DFT results

[DFT-r2SCAN] V2MnNi3Ga2 [Pn-3m]: calculated E_g = 0.00 eV
[LAK] rhombohedral MoRu₃Ge₄ [R3]: calculated E_g = 0.00 eV
[DFT-HSE06] rhombohedral Mo₂C [R3̄m], (112̄0) surface, 8.9 Å film: calculated E_g = 0.00 eV [lab value: bulk Mo2C (hexagonal, L'3 type, P63/mmc): band gap = 0 eV (a metal, no gap)]
[DFT-r2SCAN] Y6N5F [C2/m], (010) surface, 5.2 Å film: calculated E_g = 0.00 eV
[DFT-HSE06] orthorhombic Ca₃SiO [Imma]: calculated E_g = 0.62 eV [lab value: band gap = 0.87 eV (powder, diffuse reflectance)]
[DFT-HSE06] Ti2Cu3Ga [P2/m]: calculated E_g = 0.00 eV
[DFT-HSE06] trigonal Ti₃TaAl₂C₂ [P3m1], (112̄0) surface, 6.1 Å film: calculated E_g = 0.00 eV
[DFT-PBEsol] orthorhombic Sc₄BiTeS₂ [Pmmm]: calculated E_g = 0.00 eV
[r2SCAN+SOC] tetragonal PtPd₂Al [I4/mcm], (101) surface, 8.9 Å film: calculated E_g = 0.00 eV
[DFT-HSE06] gersdorffite-Pca21 (NiAsS), (010) surface, 5.6 Å film: calculated E_g = 0.00 eV
[GW (G0W0@r2SCAN)] cubic ordered Si₀.₅Ge₀.₅C₂N₄ [P4̄3m] (remark: doubtful: the step to a band edge, which was taken from another method's bands, may not hold here): calculated E_g = 6.73 eV
[HISS] rhombohedral Ni₂CuSn₄ [R3̄m], (101̄1) surface, 7.1 Å film: calculated E_g = 0.00 eV
[DFT-PBEsol] rhombohedral K₂MnGeF₆ [R3̄]: calculated E_g = 1.91 eV
[DFT-HSE06] trigonal Zr₂Pd₄ZnAl [P3̄m1]: calculated E_g = 0.00 eV
[evGW@r2SCAN] Cd3Zn3Te3SSe2 [Cm]: calculated E_g = 1.55 eV
[HISS] AgPtCu10 [I4/mmm]: calculated E_g = 0.00 eV
[DFT-HSE06] orthorhombic ordered Zr₂Al₀.₅In₀.₅ [Amm2]: calculated E_g = 0.00 eV
[HISS] MnPt₂Ni₉, (0001) thin film, about 12 Å thick ({111} on the underlying cubic axes), with Co for the outermost Ni: calculated E_g = 0.00 eV
[DFT-PBEsol] Sr2Ca [I4/mmm], (110) surface, 5.8 Å film: calculated E_g = 0.00 eV
[DFT-r2SCAN] YZnSn₂, (100) thin film, about 9 Å thick: calculated E_g = 0.00 eV
[DFT-HSE06] monoclinic Ba₂GeO₄ [P2₁/m]: calculated E_g = 5.57 eV
[HSEsol] monoclinic InGa₂AsSb₂ [Cm], (010) surface, 4.3 Å film: calculated E_g = 1.73 eV
[optB88-vdW] rhombohedral Sr₂P [R3̄m], (101̄1) surface, 11.2 Å film: calculated E_g = 0.00 eV
[HSE03] tetragonal TiAl₃N₄ [I4/mmm], (100) surface, 10.3 Å film: calculated E_g = 0.00 eV
[DFT (LDA)] Co3Ag [Pmmn]: calculated E_g = 0.00 eV
[DFT-HSE06] HfNbAg [P4/nmm], (100) surface, 8.5 Å film: calculated E_g = 0.00 eV
[DFT-r2SCAN] D019 MoRh₃: calculated E_g = 0.00 eV
[DFT-r2SCAN] monoclinic Ti₄TlIn₃Sn₄ [Cm]: calculated E_g = 0.00 eV
[DFT-PBEsol] tetragonal BaMgPH [P4/nmm]: calculated E_g = 1.32 eV
[DFT-PBEsol] monoclinic ordered Al₀.₅In₀.₅N [Cm] (remark: doubtful: it relaxed to a cell whose proportions differ from the given one's by over 8%): calculated E_g = 0.63 eV [lab value: Al0.5In0.5N (alloy, wurtzite, P63mc): optical gap = 2.56 eV (film, sputtered on sapphire, degenerate n-type 10^20-10^21 cm-3, Burstein-Moss shifted)]
[DFT-HSE06] CrZrTaC3 [Imm2], (010) surface, 8.9 Å film: calculated E_g = 0.00 eV
[DFT-HSE06] rhombohedral BaNiCu₂ [R3̄m], (112̄0) surface, 4.2 Å film: calculated E_g = 0.00 eV